Calculated properties

crystal & symmetry & system & method & remark & result & observed \\
\hline
MnP-type NiSi & Pnma & (001)-plane biaxial strain: +1.5%, cell clamped out of plane & PBEsol & - & density of states within about 0.2 eV of the Fermi level 0.266 states/eV per atom; energy relative to the unstrained cell 6.948 meV/atom; mean in-plane stress, positive in tension 6.193 GPa & - \\
Bi1 Mn1 O6 Sr2 & Fm-3m & - & LDA & doubtful: it includes the strain energy of another functional's geometry & energy of formation -2.4 eV per atom & - \\
F6 Mg1 Ni1 Rb1 & Imma & - & PBE+U & - & net moment 0.0 μB per atom & - \\
C4 Ni1 Sc2 Tb1 & C2/m & - & PBE & - & energy of formation -0.3 eV per atom & - \\
Fe3Sn & Fm-3m & - & PBEsol & - & density of states within about 0.2 eV of the Fermi level 0.882 states/eV per atom; mean Fermi velocity 3.323 10⁵ m/s; spin polarisation near the Fermi level -42.35 %; largest spin moment on one atom 2.589 μB & Fe3Sn (P63/mmc): ordered moment = 2.2 μB (for Fe, saturation magnetisation) \\
YHF & F-43m & at 8 GPa & MACE-MPA-0 (machine-learned potential) & without LO-TO splitting & top optical phonon 947 cm⁻¹ & - \\
Al1 Lu2 Mg1 & Fm-3m & - & r2SCAN+rVV10 & - & elastic constant C44 74.69 GPa; Poisson's ratio (Hill average) 0.224; longitudinal speed of sound in a polycrystal 4.070 km/s; transverse speed of sound in a polycrystal 2.427 km/s; elastic Debye temperature 281.9 K & - \\
ordered Hf0.25Ti0.75O2 & Cmmm & - & GFN1-xTB (tight binding) & doubtful & mean electron mass 1.40 electron masses & - \\
ThMn2Si2 & I4/mmm & - & PET-OMat-S (machine-learned potential) & not the ground state & energy of formation -0.6 eV per atom & - \\
C5 Nb1 Ta2 V2 & Imm2 & - & PET-OMAD-S (machine-learned potential) & - & shear modulus (Hill average) 150.0 GPa; Young's modulus (Hill average) 384.1 GPa; Poisson's ratio (Hill average) 0.280; longitudinal speed of sound in a polycrystal 6.978 km/s; transverse speed of sound in a polycrystal 3.855 km/s; elastic Debye temperature 590.7 K & - \\
Al3 As2 Ga3 N4 & Cm & - & PBE+D3(BJ) & doubtful: it includes the strain energy of another functional's geometry & energy of formation -0.6 eV per atom & - \\
CsPbI3 & P4/mbm & -4.5% biaxial strain in the (001) plane, other dimensions held & B3LYP & - & calculated band gap 2.1 eV & - \\
ordered Ta0.5Nb0.5Sb & Imm2 & - & PBEsol & - & bulk modulus 143 GPa & - \\
C1 Hf2 Mo1 N2 & P3m1 & -0.5% isotropic strain within the (0001) plane & PET-OMat-S (machine-learned potential) & - & volume 11 Å³ per atom & - \\
Al2 Ga3 In1 P6 & Pm & +0.5% [010] uniaxial strain & PBE & - & longest distance from In to its first shell of neighbours 2.558 Å; mean transverse strain -0.117 % & - \\
Co & Im-3m & - & r2SCAN & - & density of states within about 0.2 eV of the Fermi level 0.952 states/eV per atom; mean Fermi velocity 4.951 10⁵ m/s; spin polarisation near the Fermi level -71.81 %; largest spin moment on one atom 2.027 μB & Co (Im-3m): ordered moment = 1.7 μB (film, for Co) \\